DFT results

## LiTaO2 [P6_3/mmc], Cu_i defect
r²SCAN results
change in cell volume induced by one extra copper atom: 15.9 Å3
net cell magnetic moment change ΔM for one added Cu atom: 0.00 μB

## Hf2TiN [Immm], (105) surface
r2SCAN+rVV10 results
E_vac − E_F: 3.44 eV

## (11-22) ThZn2 surface [P6/mmm]
r2SCAN+rVV10 results
surface formation energy: 1.39 J/m^2

## SrAg [Pnma]
r²SCAN results
magnetic moment per atom: 0.00 μB/atom

## Li2In2GeSe6 [Cc]
G0W0 with spin-orbit coupling results
calculated band gap E_g: 2.64 eV
observed: band gap 2.3 eV (powder)

## Ga(CH2N2)(CH4N2)(CH5PO3N2)2(PO3)(OH)2·H2O [P1]
HSE06+D3 results
formation energy from the elements: -0.85 eV atom⁻¹

## Lu2ZrO5 [Pnma]
HSE06 results
calculated minimum direct band gap: 4.72 eV
calculated band-gap energy (incl. SOC): 4.70 eV

## TmV3O9 [C2/c]
r²SCAN results
minimum site-exchange energy of two unlike atoms: 3.37 eV

## TbTiO3Br [C2/m]
HSE06 results
remark: 4f moments left out
magnetic moment per atom: 0.00 μB/atom

## Sn2Te3 [Pnma]
r²SCAN results
ρ_calc: 6.02 g cm⁻³
decomposition energy ΔE_d (compound minus competing phases): 36 meV per atom
crystal binding energy relative to isolated atoms: 2.83 eV atom⁻¹
electronic density of states at the Fermi level N(E_F): 0.10 per eV per atom

## CsAg2In [Pmmn]
r²SCAN results
modulus of rigidity: 8 GPa
elastic modulus (E): 22 GPa

## (211) Y16Rh15Cd surface [Fm-3m]
r²SCAN results
surface formation energy: 1.41 J/m^2

## Be15FeO16 [Cm]
r²SCAN results
ρ_calc: 3.24 g cm⁻³
decomposition energy ΔE_d (compound minus competing phases): 61 meV per atom
crystal binding energy relative to isolated atoms: 6.17 eV atom⁻¹

## (21-30) Hf5Sn3B surface [P6_3/mcm]
r²SCAN results
surface formation energy: 1.57 J/m^2

## SrRh2Ga2 [Fddd]
PBEsol results
formation energy from the elements: -0.67 eV atom⁻¹

## CaBN [Cmcm], neutral V_N defect
r²SCAN results
vacancy-induced change in total magnetic moment: 0.00 μB

## double perovskite NaCa2IO6
HSE06 results
calculated minimum direct band gap: 5.20 eV

## RaSrO2 [R-3m]
r²SCAN results
formation energy from the elements: -2.70 eV atom⁻¹

## Cs2AgHg2Br8 [C2/m]
r2SCAN+rVV10 results
formation energy from the elements: -0.99 eV atom⁻¹

## quartz-type aluminum orthoarsenate
r2SCAN0 results
magnetic moment per atom: 0.00 μB/atom

## PmMn2O6 [P-31m]
r²SCAN results
remark: 4f levels left out
calculated band gap E_g: 0.00 eV

## CuSn2As3 [Cc]
r2SCAN+rVV10 results
surface energy γ of the lowest-energy face in its most stable termination: 0.73 J/m^2
work function Φ for the most stable facet and termination: 4.53 eV

## Sc2V2O7 [Fd-3m]
r2SCAN+U results
magnetic moment per atom: 0.18 μB/atom

## (30-31) LaTiGe3 surface [P6_3/mmc]
r²SCAN results
surface formation energy: 1.26 J/m^2

## In2BiTe [P-3m1]
r2SCAN+rVV10 results
magnetic moment per atom: 0.00 μB/atom

## (211) Ba4GeAs4 surface [P-43n]
r2SCAN+rVV10 results
surface formation energy: 0.79 J/m^2

## SrTi2Nb2O6 [P4/mmm]
r2SCAN+U results
average volume per atom: 12.2 Å³ per atom

## Li2CdGe [Fm-3m]
r2SCAN+rVV10 results
modulus of rigidity: 18 GPa
elastic modulus (E): 48 GPa

## Ba16FeSc7Mo8O48 [I4/mmm]
r2SCANh results
formation energy from the elements: -3.04 eV atom⁻¹

## (100) BiSbS3 surface [Pnma]
r2SCAN+rVV10 results
surface formation energy: 0.25 J/m^2

## CaMn(C3H2O4)2·4H2O [C2/c]
r2SCAN+U+rVV10 results
B_0: 33 GPa

## wurtzstannite CZGeS
the study of doping limits (r2SCAN, against HSE06's band edges) results
n-type Fermi-level pinning position below the conduction band edge: 0.91 eV
p-type dopability limit above the valence band edge: 0.20 eV